Formula	Symmetry	Case	experiment	Theory	Result
S2 Sc1	P21/c	no spin	-	r²SCAN+rVV10	ρ 3.46 g/cm³; atomisation energy per atom 5.15 eV per atom
antiperovskite Nd3InN	Pm-3m	(210) surface	-	DFT (r2SCAN)	surface energy σ 1.26 J m-2
Cu2SnSeS2	Imm2	-	-	DFT (PBEsol)	shear modulus of elasticity 27 GPa; Young's modulus of elasticity 73 GPa
1T-NbTe2	P-3m1	-	NbTe2 (C2/m): volume = 26.20 Å³/atom (diffraction)	r²SCAN+rVV10	mean atomic volume 27.2 Å3/atom
BiScTe3	R3m	-	-	r²SCANh	formation energy per atom -0.86 eV per atom
Os2 Pt1	Cmcm	-	-	DFT (r2SCAN)	magnetic moment per atom 0.00 μB per atom
Hf1 Mo1	Pm-3m	-	-	r²SCAN+rVV10	calculated VBM–CBM gap 0.00 eV
As1 Ga1 S1 Zn1	R3m	-	-	DFT (r2SCAN)	ρ 4.72 g/cm³; decomposition energy ΔE_d (compound minus competing phases) 41 meV per atom; atomisation energy per atom 3.20 eV per atom
As2 Ga1 K2 Na1	Ibam	-	volume = 27.31 Å³/atom (diffraction)	r²SCAN+rVV10	mean atomic volume 26.7 Å3/atom
As2 Ge1 Se4	R-3m	-	-	optB86b-vdW	ρ 5.61 g/cm³; decomposition energy ΔE_d (compound minus competing phases) 4 meV per atom
In4 La1 Pd1(112) surface	Cmcm	-	-	RPBE	vacuum work function 3.77 eV
Lu7FeW8O32	P1	-	-	r²SCAN+U	magnetic moment per atom 0.02 μB per atom